{"compound": "CsRbSnI6", "space_group": "F-43m", "system": "+2.25% uniaxial strain along [111]", "method": "HSE06", "theoretical direct gap E_g,dir [eV]": 0.737}
{"compound": "Li2AgIn", "space_group": "F-43m", "method": "rev-vdW-DF2", "formation energy per atom [eV/atom]": -0.28}
{"compound": "tantalum mononitride (TaN)", "space_group": "#187", "system": "keeping the WN lattice", "method": "PBE", "lowest q = 0 optical phonon frequency ν_opt (minus sign if imaginary) [1/cm]": 550.9}
{"compound": "Ta2Ti", "space_group": "#227", "system": "keeping the HfTa2 lattice", "method": "AM05", "net magnetic moment μ [μB per atom]": 0.29}
{"compound": "CoIrPt2Si4", "space_group": "#6", "method": "PET-OMat-S (machine-learned potential)", "formation energy per atom [eV/atom]": -0.65}
{"compound": "Ga4AlNAs4", "space_group": "I-4m2", "method": "GFN1-xTB (tight binding)", "lowest q = 0 optical phonon frequency ν_opt (minus sign if imaginary) [1/cm]": 47.88}
{"compound": "2H-WS2", "space_group": "P63/mmc", "method": "r2SCAN+rVV10", "remark": "without LO-TO splitting", "top zone-centre optical mode [1/cm]": 441, "lab value": "highest zone-centre phonon = 438 cm⁻¹ (at 300 K, by infrared reflectance, on a pressed pellet)"}
{"compound": "SiSn", "space_group": "R3m", "method": "PBE", "volume [Å³ per atom]": 27.9}
{"compound": "BaCa", "space_group": "#221", "method": "PBEsol", "remark": "without LO-TO splitting", "top zone-centre optical mode [1/cm]": 128}
{"compound": "Co3Fe2Pt", "space_group": "#65", "system": "-3% [001] uniaxial strain, lateral dimensions fixed", "method": "EAM (force field)", "E(ε) − E(0) [meV atom⁻¹]": 8.949, "σ (uniaxial, tension positive) [GPa]": -8.546}
{"compound": "GaInO6Sc2", "space_group": "#146", "system": "(10-10)-plane biaxial strain: -2.25%, cell clamped out of plane", "method": "PBE", "E(ε) − E(0) [meV atom⁻¹]": 15.17, "half-trace of the in-plane stress tensor (compression negative) [GPa]": -9.308}
{"compound": "C2CuFeO6", "space_group": "#148", "method": "r2SCAN0", "theoretical band-gap energy [eV]": 1.54}
{"compound": "FeNi6Pt", "space_group": "#225", "system": "+2% (111) biaxial strain", "method": "PBE", "near-Fermi-level density of states (DOS, window half-width ≈ 0.2 eV) [states/eV per atom]": 1.214, "spin polarization near the Fermi level [%]": -70.91, "largest on-site spin moment [μ_B]": 3.103, "E(ε) − E(0) [meV atom⁻¹]": 11.18, "half-trace of the in-plane stress tensor (compression negative) [GPa]": 7.279}
{"compound": "CdAuSb", "space_group": "P4/nmm", "system": "at 1 GPa", "method": "vdW-DF-cx", "density of states at the Fermi level [states/eV per atom]": 0.268}
{"compound": "Ge2HfO6Ti", "space_group": "#25", "method": "PBE", "density ρ [g/cc]": 5.745, "nearest-neighbor distance averaged over all atoms [Å]": 1.962, "lattice parameter a [Å]": 3.909, "lattice parameter b [Å]": 7.739, "lattice parameter c [Å]": 4.467, "mean distance between the germanium site and the 8 closest atoms [Å]": 2.584}
{"compound": "Fe3PbSn", "space_group": "#166", "system": "strained +3.6% in shear between [0001] and [1-100]", "method": "PBE", "near-Fermi-level density of states (DOS, window half-width ≈ 0.2 eV) [states/eV per atom]": 0.575, "spin polarization near the Fermi level [%]": -3.32, "largest on-site spin moment [μ_B]": 2.247, "E(ε) − E(0) [meV atom⁻¹]": 3.171, "shear component of the stress tensor [GPa]": 1.612}
{"compound": "MoS8W3", "space_group": "#187", "system": "+3% (0001) biaxial strain", "method": "GFN1-xTB (tight binding)", "theoretical direct gap E_g,dir [eV]": 0.760, "lab value": "Mo0.25W0.75S2 (alloy, P63/mmc): band gap = 2.27 eV (1 layer, 300 K, scanning tunnelling spectroscopy)"}
{"compound": "As4Bi2SeTe8", "space_group": "#8", "system": "keeping the Bi2Sb4SeTe8 lattice", "method": "LDA", "remark": "doubtful: the gap is so narrow that the bands may be inverted", "harmonic mean of the directional hole effective masses [m₀]": 0.459}
{"compound": "AlGeV", "space_group": "#43", "method": "PBEsol", "volume [Å³ per atom]": 14.2}
{"compound": "Mg2Pb", "space_group": "Fm-3m", "system": "+1.5% biaxial strain in the (001) plane", "method": "PBEsol", "theoretical band-gap energy [eV]": 0.00}
{"compound": "Pd3Au2CuSn2", "space_group": "Pmm2", "method": "PBEsol", "volume [Å³ per atom]": 16.3}
{"compound": "CdGeO6SnZn", "space_group": "#146", "method": "PBE", "remark": "doubtful: it includes the strain energy of another functional's geometry", "formation energy per atom [eV/atom]": -1.41}
{"compound": "Cd2ClP", "space_group": "#166", "method": "r2SCAN", "formation energy per atom [eV/atom]": -0.50}
{"compound": "Al2O6PbSn", "space_group": "#123", "method": "r2SCAN", "near-Fermi-level density of states (DOS, window half-width ≈ 0.2 eV) [states/eV per atom]": 0.321}